DFT results

DFT (PBEsol) gives a vanadium substitutional on Mo in ordered W$_{0.8}$Mo$_{0.2}$ (#166) (1 in 7) a ΔE$_{sub}$ of -0.45 eV.
DFT (PBEsol) predicts that a neutral $\mathrm{H_{i}}$ center in MgZn$_{5}$Se$_{3}$Te$_{3}$ (#156) (36-atom cell) has a max. displacement of host atoms of 0.533 Å.
Experimentally, bulk SrS (NaCl structure, Fm-3m) has a smallest direct gap of 4.83 eV (2 K, at X). DFT (PBE) gives the (110) surface of rock-salt SrS (Fm-3m) (12.8 Å film) a calculated minimum vertical band gap of 2.205 eV.
In experiments on GaP (F-43m), the volume is 20.24 Å³/atom (diffraction). PBEsol+D3(BJ) gives zinc-blende GaP (#216) a volume per atom of 19.6 Å^3/atom.